Relaxed structures from a DFT study of Au on Sr's site in SrTiO3 (Pm-3m)

They can include metastable forms and reference structures, such as a clean host or a free molecule. Learned potentials proposed many of the starting structures, and made any amorphous part.

A periodic cell (1 Au, 36 O, 11 Sr and 12 Ti atoms, charge +2, net moment 1 μB), relaxed in HSE06 with forces of up to 0.12 eV/Å left:
60
Lattice="3.9067 7.8133 3.9067 3.9067 3.9067 -7.8133 -3.9067 7.8133 -3.9067" pbc="T T T"
O 1.996 7.793 -9.668
Ti 2.048 13.789 -9.651
O 2.012 9.957 -7.926
Sr 0.002 11.758 -7.92
O 1.764 13.519 -7.883
Sr 3.913 7.896 -7.796
Sr 3.922 11.716 -7.775
Sr 3.897 15.649 -7.758
O 3.872 5.698 -6.293
O -0.044 9.718 -6.059
O 1.973 7.782 -6.034
Ti -1.86 9.881 -6.031
O 3.872 13.685 -6.035
O 1.894 15.581 -6.011
Ti 1.86 5.912 -5.883
O -0.062 5.928 -5.759
O 5.767 7.792 -5.758
Ti 2.003 9.834 -5.825
O 3.858 9.772 -5.846
O 1.921 11.71 -5.775
Ti 5.755 13.63 -5.769
Ti 1.909 13.751 -5.792
O 3.841 17.492 -5.762
O -2.137 7.824 -5.494
O 2.1 5.962 -4.009
O 1.827 9.681 -3.965
Sr 0.066 7.843 -3.902
Sr 3.882 7.886 -3.881
Au -3.254 8.494 -3.935
O 5.843 9.81 -3.935
O -1.718 10.009 -3.939
Sr 3.878 11.709 -3.888
Sr 0.076 11.792 -3.919
O 5.534 13.598 -3.949
O 1.998 13.828 -3.917
Sr 3.918 15.635 -3.946
O -2.132 7.814 -2.387
O 1.874 3.898 -2.15
O -0.04 5.921 -2.107
O 3.85 9.74 -2.073
Ti 5.922 9.861 -2.053
O 1.935 11.71 -2.102
O -0.055 13.589 -2.085
Ti -1.935 5.794 -1.954
O 3.867 5.839 -1.885
Ti 1.967 5.915 -1.93
O 1.93 7.808 -1.907
Ti 2.033 9.768 -1.88
O -0.038 9.743 -1.802
O 5.745 11.679 -1.84
Ti 1.903 13.604 -1.842
O -0.021 1.819 -1.569
O 1.855 5.761 -0.057
Sr 3.882 7.814 0.043
O 5.671 9.593 0.009
O 2.111 9.852 0.002
Sr 3.901 11.755 -0.034
O 1.868 13.393 -0.039
O 1.872 7.791 1.798
Ti 2.004 5.935 1.992

A periodic cell (1 Au, 36 O, 11 Sr and 12 Ti atoms, charge +1), relaxed in HSE06:
60
Lattice="3.9067 7.8133 3.9067 3.9067 3.9067 -7.8133 -3.9067 7.8133 -3.9067" pbc="T T T"
O 1.958 7.799 -9.705
O 0 9.728 -9.693
O 1.971 15.645 -9.72
Sr 0.014 11.743 -7.915
Sr 3.859 7.793 -7.84
O 1.954 9.787 -7.772
O 1.953 13.651 -7.786
Sr 3.856 15.643 -7.832
O 1.844 5.951 -7.748
Ti 2.025 5.814 -5.963
Ti 1.903 13.647 -5.955
Ti 1.946 9.742 -5.936
Ti 5.774 9.657 -5.912
O -0.003 9.758 -5.873
O 3.918 9.787 -5.867
Ti -1.859 9.867 -5.9
O 0.003 13.662 -5.873
Ti 5.745 13.781 -5.894
O 1.913 3.907 -5.768
O -0.008 5.872 -5.825
O 3.92 5.91 -5.819
O 1.969 7.842 -5.806
O 1.956 11.725 -5.796
O 3.91 13.651 -5.849
O 1.969 15.609 -5.847
O -1.936 7.816 -5.601
O 5.862 11.72 -5.641
Sr 3.878 7.788 -3.963
Sr 3.871 15.641 -3.953
O 1.93 5.866 -3.867
Sr 0.012 7.798 -3.93
O 5.76 9.69 -3.859
O 1.931 9.781 -3.873
Sr 0.037 11.748 -3.945
Sr 3.932 11.689 -3.932
O -1.838 5.736 -3.834
O -1.803 9.892 -3.847
O 1.913 13.73 -3.82
Ti -2.016 5.915 -2.053
Ti -1.962 9.709 -2.066
Ti 5.88 9.803 -2.075
Ti 1.881 5.868 -2.034
O 1.945 7.814 -1.952
Ti 1.923 9.755 -2.024
Ti 2.078 13.579 -1.982
O 1.946 3.903 -1.942
O 0.026 5.847 -1.862
O -1.882 7.814 -1.921
O 0.027 9.78 -1.862
O 3.891 9.779 -1.941
O 1.944 11.725 -1.933
O 0.007 1.965 -1.703
O 0.006 13.666 -1.718
Sr 3.918 7.823 -0.403
Sr -0.021 7.816 -0.053
Sr 3.919 11.686 -0.044
O 2.039 5.897 0.068
O 2.023 9.732 0.081
O 5.796 9.703 0.095
Au 3.912 7.814 2.47

A periodic cell (1 Au, 36 O, 11 Sr and 12 Ti atoms, net moment 1 μB), relaxed in HSE06 with forces of up to 0.16 eV/Å left:
60
Lattice="3.9067 7.8133 3.9067 3.9067 3.9067 -7.8133 -3.9067 7.8133 -3.9067" pbc="T T T"
Ti 1.894 9.728 -9.81
Ti 1.882 13.611 -9.799
O 1.889 11.768 -9.666
O 1.925 6.009 -7.821
Sr 0.003 7.816 -7.816
O 1.997 9.746 -7.776
Sr -0.023 11.707 -7.843
O 2.001 13.769 -7.795
Sr 3.887 15.614 -7.828
O 2.305 3.94 -6.058
Ti 1.966 5.901 -5.923
O -1.704 7.871 -5.932
O 3.956 9.605 -5.893
Ti 1.895 9.78 -5.892
O 2.13 11.754 -5.872
O 5.616 11.795 -5.907
O 0.039 13.563 -5.913
Ti 5.802 13.631 -5.866
Ti 1.927 13.657 -5.891
O 3.951 6.11 -5.813
O 1.836 7.818 -5.778
Ti -2.037 9.7 -5.79
O 0.059 9.93 -5.847
O 3.894 13.892 -5.82
O 1.791 15.679 -5.779
O 3.963 17.377 -5.792
O 1.988 2.092 -3.912
O 1.956 5.774 -3.927
O -1.807 5.887 -3.869
Sr -0.029 7.798 -3.896
Sr 3.867 7.814 -3.896
O 5.803 9.707 -3.894
O -1.902 9.789 -3.901
O 2.026 9.837 -3.892
Au 7.343 11.257 -3.906
Sr -0.003 11.693 -3.949
Sr 3.886 11.71 -3.91
O 1.875 13.676 -3.86
O -1.77 3.953 -1.979
Ti 1.931 5.815 -1.999
O 2.124 7.854 -1.987
O 0.038 9.661 -1.974
Ti 1.896 9.753 -1.962
O -1.715 11.779 -1.986
O 3.946 13.511 -1.979
Ti 1.976 13.674 -1.954
O 1.875 3.935 -1.886
O 0.079 6.003 -1.887
Ti 5.788 9.724 -1.854
O 3.949 10.01 -1.904
O 1.779 11.795 -1.918
O 0.035 14.04 -1.738
Sr -0.035 3.887 -0.052
O 2.091 5.912 0.023
Sr -0.029 7.805 -0.036
Sr 3.864 7.789 0.043
O 1.936 9.801 -0.002
Sr 3.852 11.718 0.048
Ti 1.889 5.789 1.878
O 3.93 9.679 1.913

A periodic cell (1 Au, 36 O, 11 Sr and 12 Ti atoms, charge -1), relaxed in HSE06 with forces of up to 0.11 eV/Å left:
60
Lattice="3.9067 7.8133 3.9067 3.9067 3.9067 -7.8133 -3.9067 7.8133 -3.9067" pbc="T T T"
O 1.911 11.728 -9.671
O 1.973 5.949 -7.806
Sr 0.011 7.821 -7.823
O 1.903 9.733 -7.8
O -1.883 9.814 -7.802
Sr -0.005 11.728 -7.816
O 2.012 13.732 -7.8
O 2.007 3.919 -5.85
Ti 1.965 5.855 -5.88
O -1.811 7.83 -5.929
O 3.915 9.674 -5.916
Ti -1.973 9.755 -5.868
Ti 1.939 9.774 -5.877
Ti 5.859 9.781 -5.853
O 2.061 11.731 -5.891
O 5.719 11.738 -5.862
O 0.006 13.588 -5.914
Ti 1.959 13.694 -5.875
O 3.91 17.459 -5.874
O 3.91 5.997 -5.763
O 1.858 7.823 -5.805
O 0.01 9.873 -5.798
Ti 5.874 13.667 -5.843
O 3.906 13.79 -5.798
O 1.852 15.64 -5.8
Sr 0.002 3.914 -3.903
O 1.892 5.84 -3.898
O -1.833 5.865 -3.893
Sr -0.003 7.822 -3.908
Sr 3.891 7.827 -3.894
O 5.755 9.699 -3.891
O -1.966 9.783 -3.899
O 2.022 9.815 -3.898
Sr 0 11.733 -3.907
Sr 3.906 11.731 -3.91
O 1.896 13.644 -3.892
O -1.856 3.919 -1.98
Ti -1.98 5.878 -1.989
Ti 1.936 5.861 -1.955
O 2.049 7.822 -1.972
O 0.006 9.687 -2.005
Ti -1.981 9.762 -1.986
Ti 5.868 9.793 -1.976
O -1.854 11.732 -1.978
O 3.909 13.592 -2.01
Ti 1.95 13.7 -1.956
O 1.875 3.916 -1.911
O 0.011 5.955 -1.876
Ti 1.947 9.784 -1.947
O 3.91 9.868 -1.874
O 1.867 11.734 -1.914
O 0.005 13.756 -1.901
Sr -0.003 3.918 -0.006
O 2.027 5.902 0.015
Sr -0.007 7.827 -0.008
Sr 3.906 7.817 0.002
O 1.888 9.748 0.008
Sr -0.001 11.727 -0.01
Au -0.001 15.593 -0.026
O 3.91 9.725 1.857

A periodic cell (1 Au, 36 O, 11 Sr and 12 Ti atoms, charge +3), relaxed in DD-RSH-CAM with forces of up to 0.10 eV/Å left:
60
Lattice="3.9067 7.8133 3.9067 3.9067 3.9067 -7.8133 -3.9067 7.8133 -3.9067" pbc="T T T"
O 0.581 12.293 -10.384
Ti 1.947 9.551 -9.769
O 1.966 15.614 -9.57
O 0.088 9.64 -9.522
O 1.866 13.407 -7.938
O 2.13 9.86 -7.814
Sr -0.058 11.714 -7.79
O 3.963 5.75 -6.091
O 0.054 9.77 -5.958
O 3.983 13.651 -6.039
O 1.984 15.588 -6.032
Ti 1.789 5.855 -5.929
O -1.854 7.791 -5.851
O 2.075 7.794 -5.863
Ti 1.988 9.788 -5.914
Ti 1.917 13.678 -5.866
Ti 5.79 13.692 -5.908
Ti -1.881 9.769 -5.755
O 2.034 11.683 -5.795
O 0.032 13.607 -5.807
O 1.908 3.924 -5.688
O -0.008 5.858 -5.708
O 4.024 9.796 -5.688
Au 7.327 11.815 -4.303
Sr 0.085 7.835 -3.965
Sr 0.137 11.757 -3.97
O 2.076 13.701 -3.961
O 2.038 5.926 -3.862
Sr 3.855 7.809 -3.853
O 1.908 9.713 -3.865
O -1.626 9.915 -3.875
Sr 3.849 11.719 -3.888
O 5.577 13.722 -3.867
Sr 3.819 15.612 -3.857
O 6.298 10.084 -3.84
O 3.986 9.739 -2.093
O 0.064 13.548 -2.115
O 1.823 3.877 -1.99
Ti 1.919 5.901 -2.027
O -0.042 6.064 -2.008
Ti 2.046 9.782 -1.999
Ti -1.801 9.905 -1.957
O -1.774 3.867 -1.907
O 2.051 7.791 -1.86
Ti 5.919 9.839 -1.878
O 1.996 11.663 -1.933
Ti 1.884 13.741 -1.886
O 0.016 9.631 -1.811
O 0.046 1.744 -1.457
Sr 3.937 11.731 -0.055
Sr 0.025 3.878 -0.003
Sr 0.044 7.802 0.009
Sr 3.965 7.806 -0.049
O 5.755 9.7 0.028
Sr 0.008 11.804 0.004
O 1.886 5.797 0.07
O 2.194 9.755 0.091
O 1.893 13.629 0.07
Ti 1.964 5.806 1.877
O 2.155 7.79 1.999

A periodic cell (1 Au, 36 O, 11 Sr and 12 Ti atoms, charge +2, net moment 1 μB), relaxed in DD-RSH-CAM:
60
Lattice="3.9067 7.8133 3.9067 3.9067 3.9067 -7.8133 -3.9067 7.8133 -3.9067" pbc="T T T"
O 1.986 7.796 -9.676
Ti 2.056 13.794 -9.646
O 2.006 9.943 -7.915
Sr -0.002 11.754 -7.933
O 1.774 13.531 -7.881
Sr 3.9 7.904 -7.804
Sr 3.925 11.703 -7.777
Sr 3.896 15.649 -7.761
O 3.887 5.707 -6.295
O 1.969 7.793 -6.008
O -0.044 9.728 -6.05
Ti -1.859 9.88 -6.033
O 3.872 13.685 -6.012
O 1.9 15.586 -5.993
Ti 1.85 5.886 -5.908
O -0.062 5.92 -5.768
O 5.777 7.791 -5.759
Ti 1.996 9.819 -5.848
O 3.86 9.772 -5.849
O 1.923 11.719 -5.781
Ti 5.758 13.626 -5.784
Ti 1.907 13.738 -5.802
O 3.845 17.491 -5.773
O -2.134 7.832 -5.478
O 2.083 5.954 -4.001
O 1.838 9.691 -3.955
Sr 3.919 15.631 -3.953
Sr 0.072 7.828 -3.913
Sr 3.875 7.882 -3.882
Au -3.245 8.507 -3.927
O 5.828 9.794 -3.934
O -1.692 10.025 -3.935
Sr 3.869 11.702 -3.901
Sr 0.091 11.809 -3.922
O 5.539 13.61 -3.939
O 1.982 13.812 -3.907
O -2.127 7.83 -2.387
O 1.882 3.894 -2.139
O -0.035 5.92 -2.086
O 3.851 9.746 -2.059
Ti 5.908 9.843 -2.062
O 1.934 11.713 -2.075
O -0.05 13.591 -2.067
Ti -1.951 5.79 -1.976
Ti 1.96 5.907 -1.951
O 3.87 5.843 -1.893
O 1.935 7.809 -1.915
Ti 2.022 9.766 -1.899
O 5.743 11.685 -1.852
Ti 1.894 13.608 -1.851
O -0.033 9.742 -1.8
O -0.012 1.819 -1.557
O 1.868 5.775 -0.055
Sr 3.879 7.811 0.025
O 5.68 9.608 0.015
O 2.102 9.834 0.014
Sr 3.892 11.758 -0.043
O 1.877 13.402 -0.026
O 1.866 7.792 1.818
Ti 1.997 5.929 1.982

A periodic cell (1 Au, 36 O, 11 Sr and 12 Ti atoms, charge +1), relaxed in DD-RSH-CAM with forces of up to 0.10 eV/Å left:
60
Lattice="3.9067 7.8133 3.9067 3.9067 3.9067 -7.8133 -3.9067 7.8133 -3.9067" pbc="T T T"
O 1.955 7.798 -9.709
O 0 9.726 -9.697
O 1.968 15.645 -9.722
Sr 0.016 11.744 -7.915
O 1.848 5.954 -7.75
Sr 3.855 7.791 -7.841
O 1.952 9.782 -7.77
O 1.952 13.652 -7.783
Sr 3.853 15.645 -7.831
O -2.002 9.717 -7.713
Ti 2.021 5.82 -5.958
Ti 1.946 9.745 -5.928
Ti 5.769 9.655 -5.904
O -0.001 9.762 -5.862
O 3.916 9.782 -5.861
Ti -1.854 9.871 -5.889
Ti 1.91 13.646 -5.949
O 0.005 13.666 -5.865
Ti 5.742 13.782 -5.887
O 1.914 3.906 -5.777
O -0.009 5.865 -5.821
O 3.917 5.91 -5.817
O 1.966 7.841 -5.807
O 1.958 11.725 -5.802
O 3.909 13.656 -5.845
O 1.968 15.609 -5.843
O 5.866 11.72 -5.653
O -1.942 7.816 -5.624
Sr 3.878 7.784 -3.962
Sr 3.872 15.645 -3.951
O 1.937 5.862 -3.864
Sr 0.009 7.796 -3.928
O 5.761 9.688 -3.86
O 1.935 9.781 -3.87
Sr 0.037 11.746 -3.942
Sr 3.937 11.689 -3.927
O -1.842 5.742 -3.836
O -1.813 9.885 -3.848
O 1.921 13.718 -3.816
Ti -1.963 9.711 -2.059
Ti 5.884 9.806 -2.073
Ti -2.011 5.913 -2.047
Ti 1.886 5.865 -2.028
O 1.948 7.814 -1.951
Ti 1.923 9.758 -2.019
Ti 2.08 13.575 -1.973
O 1.948 3.905 -1.935
O 0.027 5.851 -1.872
O -1.886 7.814 -1.917
O 0.026 9.776 -1.873
O 3.892 9.778 -1.936
O 1.943 11.723 -1.93
O 0.007 1.959 -1.724
O 0.004 13.671 -1.735
Sr 3.923 7.827 -0.422
Sr -0.026 7.815 -0.058
Sr 3.924 11.687 -0.044
O 2.025 5.893 0.072
O 2.01 9.737 0.082
Au 3.912 7.814 2.443

A periodic cell (1 Au, 36 O, 11 Sr and 12 Ti atoms, net moment 1 μB), relaxed in DD-RSH-CAM with forces of up to 0.21 eV/Å left:
60
Lattice="3.9067 7.8133 3.9067 3.9067 3.9067 -7.8133 -3.9067 7.8133 -3.9067" pbc="T T T"
Ti 1.905 9.74 -9.801
Ti 1.894 13.62 -9.796
O 1.904 11.763 -9.677
O 1.926 5.994 -7.822
Sr 0.011 7.814 -7.814
O 1.993 9.75 -7.777
Sr -0.014 11.71 -7.838
O 1.994 13.756 -7.795
O 2.259 3.934 -6.035
Ti 1.977 5.896 -5.919
O -1.731 7.865 -5.926
O 3.951 9.635 -5.884
Ti 1.904 9.777 -5.886
O 2.099 11.752 -5.87
O 5.639 11.789 -5.913
O 0.031 13.583 -5.902
Ti 5.817 13.64 -5.864
Ti 1.933 13.662 -5.882
O 3.947 6.082 -5.814
O 1.857 7.82 -5.793
Ti -2.023 9.713 -5.792
O 0.054 9.909 -5.844
O 3.894 13.861 -5.826
O 1.816 15.676 -5.795
O 3.96 17.398 -5.788
O 1.983 2.069 -3.912
O 1.959 5.791 -3.924
O -1.821 5.879 -3.871
Sr -0.023 7.803 -3.895
Sr 3.869 7.807 -3.897
O 5.819 9.728 -3.896
O -1.906 9.794 -3.901
O 2.017 9.83 -3.893
Au 7.34 11.251 -3.909
Sr 0 11.694 -3.943
Sr 3.883 11.718 -3.907
O 1.888 13.678 -3.864
O -1.795 3.946 -1.978
Ti 1.938 5.824 -1.998
O 2.097 7.851 -1.984
O 0.034 9.683 -1.97
Ti 1.908 9.765 -1.959
O -1.755 11.781 -1.98
O 3.943 13.54 -1.975
O 1.886 3.933 -1.898
O 0.069 5.979 -1.895
Ti 5.805 9.724 -1.851
O 3.95 9.972 -1.911
O 1.808 11.788 -1.923
Ti 1.982 13.687 -1.944
O 0.026 13.993 -1.764
Sr -0.033 3.887 -0.049
O 2.067 5.903 0.02
Sr -0.028 7.815 -0.035
Sr 3.868 7.793 0.043
O 1.938 9.801 -0.004
Sr -0.013 11.706 -0.016
Sr 3.853 11.722 0.046
Ti 1.888 5.806 1.873
O 3.93 9.698 1.912

A periodic cell (1 Au, 36 O, 11 Sr and 12 Ti atoms, charge -1), relaxed in DD-RSH-CAM with forces of up to 0.11 eV/Å left:
60
Lattice="3.9067 7.8133 3.9067 3.9067 3.9067 -7.8133 -3.9067 7.8133 -3.9067" pbc="T T T"
O 1.949 11.734 -9.688
O 1.947 5.931 -7.805
Sr 0.003 7.82 -7.823
Sr 3.899 7.824 -7.819
O 1.927 9.748 -7.795
O -1.91 9.799 -7.798
Sr -0.005 11.73 -7.821
O 1.992 13.717 -7.795
Ti 1.961 5.855 -5.877
O -1.858 7.827 -5.912
O 3.918 9.713 -5.892
Ti -1.97 9.759 -5.862
Ti 1.949 9.771 -5.868
O 2.023 11.728 -5.877
O 5.769 11.733 -5.874
O 0.006 13.621 -5.885
Ti 1.957 13.69 -5.873
O 1.964 3.917 -5.828
O 3.906 5.959 -5.78
O 1.892 7.824 -5.82
O 0.014 9.837 -5.825
O 3.91 13.747 -5.825
O 1.896 15.634 -5.817
O 3.913 17.5 -5.846
O -1.877 5.856 -3.892
O 1.915 5.859 -3.896
Sr -0.007 7.824 -3.913
Sr 3.897 7.826 -3.905
O 5.792 9.719 -3.89
O -1.941 9.798 -3.894
O 1.996 9.804 -3.893
Sr -0.007 11.734 -3.905
Sr 3.911 11.73 -3.91
O 1.936 13.654 -3.893
O -1.896 3.918 -1.969
Ti -1.976 5.88 -1.98
Ti 1.942 5.863 -1.959
O 2.01 7.823 -1.962
O 0.006 9.733 -1.976
Ti -1.98 9.766 -1.981
Ti 5.871 9.79 -1.968
O -1.901 11.732 -1.963
O 3.909 13.637 -1.98
O 0.006 13.699 -1.954
Ti 1.946 13.695 -1.954
O 1.907 3.92 -1.936
O 0.011 5.923 -1.91
Ti 1.949 9.78 -1.949
O 3.913 9.82 -1.901
O 1.917 11.729 -1.927
O 1.98 5.885 0.009
Sr -0.007 7.823 -0.008
Sr 3.907 7.82 -0.001
O 1.917 9.758 0.005
Sr -0.001 11.731 -0.01
Sr 3.902 11.729 -0.006
O 3.913 9.765 1.883
Ti 1.96 5.872 1.961
Ti 1.969 9.761 1.965
Au 3.902 7.803 3.89

A periodic cell (36 O, 12 Sr and 12 Ti atoms), relaxed in HSE06:
60
Lattice="3.9067 7.8133 3.9067 3.9067 3.9067 -7.8133 -3.9067 7.8133 -3.9067" pbc="T T T"
O 1.899 11.72 -9.734
O 1.992 5.886 -7.807
Sr 3.9 7.813 -7.815
O 1.919 9.742 -7.804
O -1.911 9.796 -7.803
Sr -0.001 11.72 -7.819
Sr 3.903 11.72 -7.815
O 1.996 13.698 -7.808
Sr 3.904 15.627 -7.815
O 2.015 3.907 -5.876
Ti 1.95 5.86 -5.863
O -1.892 7.815 -5.875
O 3.915 9.704 -5.893
Ti -1.957 9.765 -5.864
Ti 1.949 9.767 -5.866
Ti 5.855 9.765 -5.864
O 2.023 11.719 -5.878
O 0.006 13.609 -5.892
Ti 1.95 13.674 -5.87
O 3.911 17.522 -5.891
O 3.91 5.918 -5.819
O 1.896 7.811 -5.827
O 0.007 9.829 -5.815
O 5.805 11.721 -5.828
O 3.91 13.736 -5.815
O 1.894 15.628 -5.826
O 1.92 5.832 -3.901
O -1.913 5.887 -3.897
Sr 0 7.813 -3.909
Sr 3.902 7.813 -3.911
O -1.989 9.742 -3.899
O 5.825 9.74 -3.897
O 2 9.793 -3.897
Sr -0.001 11.721 -3.907
Sr 3.908 11.72 -3.909
Sr 7.809 11.719 -3.905
O 1.919 13.646 -3.899
Sr 3.905 15.627 -3.91
O -1.89 3.911 -1.972
Ti -1.959 5.859 -1.96
Ti 1.948 5.86 -1.958
O 2.024 7.812 -1.972
O 0.006 9.705 -1.985
Ti -1.956 9.766 -1.959
Ti 1.95 9.764 -1.958
Ti 5.856 9.766 -1.956
O -1.885 11.715 -1.974
O 3.906 13.614 -1.985
Ti 1.95 13.672 -1.961
O 1.897 3.908 -1.92
O 0.006 5.921 -1.908
O 3.912 9.827 -1.908
O 1.897 11.718 -1.918
O 0.004 13.733 -1.907
O 1.998 5.883 0.005
Sr 3.906 7.812 -0.003
O 1.917 9.742 0.008
Sr 3.904 11.72 0
O 3.91 9.707 1.923
Ti 1.95 9.766 1.95

A periodic cell (1 Au, 36 O, 11 Sr and 12 Ti atoms, charge +3), relaxed in r2SCAN with forces of up to 0.17 eV/Å left:
60
Lattice="3.9067 7.8133 3.9067 3.9067 3.9067 -7.8133 -3.9067 7.8133 -3.9067" pbc="T T T"
O 0.593 12.239 -10.364
Ti 1.948 9.6 -9.762
O 0.073 9.644 -9.504
O 1.948 15.593 -9.537
O 1.853 13.365 -7.918
O 2.148 9.897 -7.822
Sr -0.074 11.703 -7.784
O 3.954 5.739 -6.086
O 3.974 13.678 -6.056
O 1.979 15.597 -6.053
O 0.05 9.777 -5.983
Ti 1.808 5.856 -5.917
O -1.866 7.805 -5.863
O 2.101 7.793 -5.88
Ti 1.991 9.789 -5.9
Ti 1.927 13.675 -5.868
Ti 5.811 13.703 -5.896
Ti -1.897 9.776 -5.773
O 2.054 11.69 -5.769
O 0.019 13.594 -5.789
O 1.91 3.924 -5.708
O -0.018 5.864 -5.702
O 4.01 9.79 -5.657
Au 7.35 11.787 -4.311
Sr 0.026 3.933 -3.95
Sr 0.062 7.838 -3.971
Sr 0.128 11.747 -3.969
O 2.052 5.931 -3.884
Sr 3.856 7.797 -3.857
O 1.874 9.702 -3.875
O -1.618 9.905 -3.866
O 6.306 10.049 -3.862
Sr 3.878 11.726 -3.882
O 2.096 13.713 -3.95
O 5.575 13.728 -3.889
Sr 3.843 15.617 -3.857
O 0.041 13.539 -2.15
O 3.988 9.742 -2.132
O 1.795 3.882 -2
Ti 1.922 5.907 -2.012
O -0.043 6.112 -2.032
Ti 2.042 9.782 -1.99
O -1.748 3.891 -1.913
Ti 5.913 9.823 -1.887
Ti -1.804 9.866 -1.948
O 1.993 11.683 -1.932
Ti 1.886 13.743 -1.897
O 2.071 7.797 -1.832
O 0.033 9.624 -1.78
O 0.042 1.756 -1.461
Sr 0.023 3.882 0.014
O 1.851 5.763 0.049
Sr 0.069 7.8 0.036
Sr 3.966 7.791 -0.031
O 5.72 9.698 0.028
Sr 0.036 11.791 0.004
O 2.226 9.775 0.074
O 1.866 13.677 0.064
Ti 1.966 5.786 1.893
O 2.134 7.788 1.973

A periodic cell (1 Au, 36 O, 11 Sr and 12 Ti atoms, charge +1), relaxed in DD-RSH-CAM with forces of up to 0.13 eV/Å left:
60
Lattice="3.9067 7.8133 3.9067 3.9067 3.9067 -7.8133 -3.9067 7.8133 -3.9067" pbc="T T T"
O -0.005 9.974 -9.76
Ti 1.912 13.552 -9.806
O 2.047 11.77 -9.667
O 1.91 5.935 -7.816
Sr 3.905 7.692 -7.812
O 1.947 9.764 -7.816
Sr -0.005 11.692 -7.813
O 1.945 13.691 -7.798
O -1.851 7.882 -5.967
O 5.761 11.776 -5.954
Ti 2.011 5.771 -5.896
O -0.012 5.898 -5.862
O 0.014 9.825 -5.853
O 3.911 9.756 -5.858
O 1.968 11.749 -5.867
Ti 1.963 13.606 -5.891
O 3.884 13.7 -5.851
O 1.978 15.705 -5.887
O 1.852 3.974 -5.762
O 3.914 5.93 -5.818
O 1.932 7.856 -5.846
Ti -1.986 9.674 -5.798
Ti 1.894 9.704 -5.809
O 1.951 1.996 -3.92
O 1.959 5.915 -3.893
O -1.946 6.077 -3.91
Sr 0.005 7.785 -3.915
Sr 3.906 7.754 -3.912
O -1.911 9.833 -3.901
O 1.957 9.806 -3.905
O 5.856 9.976 -3.91
Sr -0.003 11.662 -3.906
Sr 3.946 11.696 -3.935
O 1.936 13.689 -3.912
Sr 3.934 15.592 -3.926
Ti 2.067 13.646 -2.061
O -0.002 2.022 -1.997
O 1.961 3.95 -1.972
Ti 2.007 5.79 -2.013
O -0.002 5.864 -1.96
O 3.91 5.889 -1.951
O 0.017 9.779 -1.963
O 3.904 9.79 -1.971
O 0 13.889 -1.957
O 1.957 7.848 -1.948
Ti 1.924 9.693 -1.947
O -1.9 11.793 -1.909
O 1.919 11.804 -1.921
Ti -1.844 5.817 -1.846
Ti 5.753 9.742 -1.837
O 1.958 5.858 0.001
Sr 0.007 7.771 0.006
Sr 3.88 7.788 0.036
O 1.961 9.79 -0.021
Sr 0.001 11.32 -0.001
Sr 3.886 11.683 0.024
Au -0.001 14.155 0
Ti 1.844 5.803 1.842
O 1.908 11.805 1.903
Ti 2.005 9.656 2

A periodic cell (1 Au, 36 O, 11 Sr and 12 Ti atoms, charge +2, atomic moments summing to 0.9 μB), relaxed in r2SCAN with forces of up to 0.12 eV/Å left:
60
Lattice="3.9067 7.8133 3.9067 3.9067 3.9067 -7.8133 -3.9067 7.8133 -3.9067" pbc="T T T"
Ti 1.892 9.805 -9.806
O 1.906 11.706 -9.785
Ti 1.913 13.609 -9.789
O 2.109 7.76 -9.587
O 2.121 15.64 -9.576
Sr 3.814 11.716 -7.883
Sr 3.884 7.733 -7.814
O 1.99 9.838 -7.78
Sr 0.023 11.714 -7.801
O 1.985 13.566 -7.774
Sr 3.885 15.688 -7.81
O 5.613 11.694 -6.082
O 1.835 7.745 -6.02
O 1.839 15.646 -6.004
Ti 5.762 9.616 -5.937
Ti 1.93 9.744 -5.904
O 0.001 9.874 -5.879
O -0.019 13.542 -5.873
Ti 1.893 13.681 -5.885
Ti 5.756 13.778 -5.944
Ti 1.987 5.816 -5.797
O 3.931 6.007 -5.759
O -1.682 7.792 -5.756
O 3.919 9.575 -5.781
Ti -1.913 9.732 -5.808
O 2.07 11.695 -5.76
O 3.918 13.807 -5.769
O 3.92 17.419 -5.748
O 2.031 3.887 -5.568
Au 7.154 11.694 -4.537
O 1.913 5.967 -3.883
Sr -0.009 7.808 -3.859
O 1.914 9.637 -3.9
O -1.874 9.909 -3.858
O 6.004 10.121 -3.893
Sr 0.038 11.685 -3.948
Sr 3.825 11.709 -3.9
O 6.015 13.273 -3.89
O 1.866 13.765 -3.871
Sr 3.854 15.644 -3.888
O 1.865 17.415 -3.858
Sr 3.841 7.774 -3.846
O 1.766 3.831 -2.043
Ti 1.888 5.851 -1.955
Ti 1.907 9.788 -1.995
O 3.913 9.859 -2.015
O 1.783 11.734 -2.038
O 3.932 13.51 -2.017
O 0.006 5.933 -1.895
O 0.013 9.655 -1.894
Ti 5.854 9.81 -1.859
Ti 2.024 13.725 -1.938
O 2.03 7.783 -1.806
O -0.009 14.03 -1.783
Sr 3.893 7.8 -0.055
O 2.004 5.668 0.033
O 2.021 9.899 0.035
Sr 3.906 11.742 -0.03
O 2.037 13.51 0.04
O 3.9 9.366 2.136
